[PBEsol+D3(BJ)] BeZnBr₄ in I222 (remark: doubtful: it includes the strain energy of another functional's geometry): formation energy = -1.12 eV per atom
[DFT (PBEsol)] Zn₃Al₂S₅Se in R3, -0.5% equibiaxial strain in (0001) (remark: without LO-TO splitting): highest zone-center phonon = 432 cm⁻¹
[PET-OMat-S (machine-learned potential)] BaPbWO6 in P312, at 6 GPa: volume = 16.0 Å³ per atom
[DFT (r2SCAN)] HfCu4Au in F-43m: phonon-limited resistivity at 300 K = 27.5 μΩ cm
[DFT (r2SCAN)] Ag₂SnGeBr₆ in R3, -3% axial strain in the [0001] direction (remark: without LO-TO splitting): highest zone-center phonon = 201 cm⁻¹
[hybrid DFT (HSE06)] SnSTe in C2/m, +1.6% equibiaxial strain in (100): calculated band gap = 0.00 eV
[HSE06+BSE] AlBN₂ in R3m, under an applied pressure of 6 GPa: refractive index at 589 nm with excitons = 2.255
[optB88-vdW] Ba₂SrSO₆ in Fm3̄m: formation energy = -2.53 eV per atom
[HISS] Ti₄MoWAl₆ in C2/m: volume = 15.5 Å³ per atom
[SCAN+rVV10] Mo₆As₅P in P6̄2m: volume = 15.5 Å³ per atom
[hybrid DFT (HSE06)] HfZrN₂O in I4mm, under an applied pressure of 3 GPa: calculated band gap = 2.88 eV
[DFT (LDA)] SnWPt₂S₄Se₄ in C2/m: calculated band gap = 0.00 eV
[DFT (r2SCAN)] Ti₃Ag₂NiGaAl₂ in Amm2: volume = 15.5 Å³ per atom
[hybrid DFT (HSE06)] ZrNbCO in P4/mmm: calculated band gap = 0.00 eV
[SOGGA] NaCl-type calcium telluride: volume = 30.9 Å³ per atom; vs measured: volume 31.93 Å³/atom (diffraction)
[DFT (PBEsol)] ZrRuZnIn in F4̄3m: formation energy = -0.22 eV per atom
[DFT (r2SCAN)] ZrNi₂In in Fm3̄m, fixed TiNi₂In cell: mean distance to the nearest neighbour = 2.627 Å, mean distance from the Zr site to its 8 nearest neighbours = 2.627 Å
[DFT (r2SCAN)] La₂Al₂SeS₃ in Pm (remark: doubtful): hole mass (harmonic mean over directions) = 0.945 m_e
[DFT (r2SCAN)] CsKPbF₆ in P3m1: volume = 18.2 Å³ per atom
[vdW-DF3-opt2] Zr₃Sc₂Zn in P4/mmm: density of states within about 0.2 eV of the Fermi level = 1.143 states/eV per atom
[DFT (r2SCAN)] Ba₃Mg₂Cu₂Bi₄ in P3̄m1 (remark: without LO-TO splitting): highest zone-center phonon = 239 cm⁻¹
[DD-PBE0] Mg4ZnO5 in R-3m, at 3 GPa: calculated band gap = 6.60 eV
[hybrid DFT (HSE06)] KAlSeTe in I212121, +1.2% uniaxial strain along [010]: volume = 33.1 Å³ per atom
[hybrid DFT (HSE06)] ZrMoZn6 in P4/mmm: lowest optical phonon at the zone centre (negative if imaginary) = -38.56 cm⁻¹